{"formula": "C40 WSi2(0001)", "case": "8.8 Å thick film", "xc": "RPBE", "work function [eV]": 4.12, "experimental value": "WSi2 (I4/mmm): work function = 4.62 eV"}
{"formula": "pyrite PdSe2(100)", "case": "9.5 Å thick film", "xc": "r2SCAN meta-GGA", "work function [eV]": 4.98, "experimental value": "PdSe2 (puckered pentagonal layered, Pbca): work function = 4.88 eV (film, 20 layers, Kelvin probe force microscopy)"}
{"formula": "trigonal Bi3Se2S(11-20)", "sg": "#164", "case": "9.0 Å thick film", "xc": "DFT (PBEsol)", "work function [eV]": 3.86}
{"formula": "trigonal AuAgSn2 intermetallic", "sg": "#164", "case": "(10-10) surface plane, 11.2 Å thick film", "xc": "DFT (PBE)", "work function [eV]": 4.28}
{"formula": "TiNbGe4", "sg": "Amm2", "case": "(010) surface, 9.3 Å film", "xc": "r2SCAN meta-GGA", "work function [eV]": 4.48}
{"formula": "RhPd intermetallic", "case": "(110)-cut slab, ~8 Å thick ({100} of the parent cubic lattice), outermost Pd replaced by Fe", "xc": "WC", "work function [eV]": 4.51}
{"formula": "cubic GeNiSi(110)", "sg": "#216", "case": "3.9 Å thick film", "xc": "DFT (PBE)", "work function [eV]": 4.31}
{"formula": "alpha-PtTi(001)", "case": "9.6 Å thick film", "xc": "DFT (PBE)", "work function [eV]": 3.45}
{"formula": "PtPdGeSi", "sg": "Pmn21", "case": "(100) surface, 7.2 Å film", "xc": "DFT-LDA", "work function [eV]": 4.95}
{"formula": "orthorhombic titanium vanadium oxide TiVO4(100)", "sg": "#65", "case": "6.4 Å thick film", "xc": "DFT (PBEsol)", "work function [eV]": 5.49}
{"formula": "NbMoSe4", "case": "sheet", "xc": "SCAN", "work function [eV]": 5.61}
{"formula": "hexagonal zirconium niobium nitride ZrNbN2(11-20)", "sg": "#187", "case": "6.1 Å thick film", "xc": "DFT (PBE)", "work function [eV]": 3.74}
{"formula": "orthorhombic ZrSn2 intermetallic", "sg": "#70", "case": "(010) surface plane, 12.1 Å thick film", "xc": "DFT-LDA", "work function [eV]": 4.62}
{"formula": "L12 FePd3(111)", "case": "8.8 Å thick film", "xc": "DFT (PBE)", "work function [eV]": 4.87}
{"formula": "orthorhombic iron nickel boride FeNiB2(010)", "sg": "#31", "case": "10.4 Å thick film", "xc": "DFT (PBEsol)", "remark": "doubtful", "work function [eV]": 4.54}
{"formula": "ZrNbC2", "sg": "R-3m", "case": "(11-20) surface, 4.8 Å film", "xc": "DFT (PBE)", "work function [eV]": 3.71}
{"formula": "orthorhombic W3GeSi5(010)", "sg": "#44", "case": "4.9 Å thick film", "xc": "DFT (PBE)", "work function [eV]": 4.87}
{"formula": "monoclinic TiZrGe2Si2(100)", "sg": "#5", "case": "10.9 Å thick film", "xc": "DFT (PBEsol)", "work function [eV]": 4.08}
{"formula": "HfTiNbN3", "sg": "Imm2", "case": "(010) surface, 8.7 Å film", "xc": "DFT-LDA", "work function [eV]": 3.07}
{"formula": "hexagonal CoAg intermetallic", "sg": "#187", "case": "(11-20) surface plane, 5.3 Å thick film", "xc": "DFT-LDA", "work function [eV]": 4.39}
{"formula": "PtCuAl4", "sg": "R-3m", "case": "(11-20) surface, 6.2 Å film", "xc": "DFT (PBE)", "work function [eV]": 4.31}
{"formula": "Ru(10-10)", "case": "11.8 Å thick film", "xc": "DFT (PBE)", "work function [eV]": 4.80, "experimental value": "work function = 4.6 eV (single crystal, (10-10) face, recommended from several methods)"}
{"formula": "orthorhombic tungsten molybdenum oxide WMoO6", "sg": "#38", "case": "2D sheet, 1L", "xc": "optB88-vdW", "remark": "doubtful: the cell isn't fully relaxed", "work function [eV]": 8.32}
{"formula": "LiAl", "case": "(110) film, about 11 Å thick", "xc": "DFT (PBE)", "work function [eV]": 4.04}
{"formula": "PtPdCu2", "sg": "C2/m", "case": "(010) surface, 4.1 Å film", "xc": "DFT (PBE)", "work function [eV]": 4.76}
{"formula": "full-Heusler Ga2IrLi(110)", "case": "10.6 Å thick film", "xc": "r2SCAN meta-GGA", "work function [eV]": 4.39}
{"formula": "tetragonal HfPtBi intermetallic", "sg": "#107", "case": "(110) surface plane, 4.8 Å thick film", "xc": "r2SCAN meta-GGA", "work function [eV]": 3.97}
{"formula": "Ta2AsP", "sg": "P-6m2", "case": "(11-20) surface, 5.0 Å film", "xc": "DFT (PBE)", "work function [eV]": 4.45}
{"formula": "rhombohedral GeSb2Se4(10-11)", "sg": "#166", "case": "10.6 Å thick film", "xc": "r2SCAN meta-GGA", "work function [eV]": 5.04}
{"formula": "trigonal tungsten molybdenum nitride WMoN2(11-20)", "sg": "#156", "case": "7.4 Å thick film", "xc": "DFT (PBE)", "work function [eV]": 4.18}
{"formula": "cubic WAl12 intermetallic", "sg": "#204", "case": "(001) surface plane, 11.3 Å thick film", "xc": "DFT-LDA", "work function [eV]": 4.23}
{"formula": "WS2", "case": "V substituting for W in a sheet, under +0.5% of biaxial strain in its plane, 8.33% V", "xc": "DFT (PBEsol)", "work function [eV]": 5.71}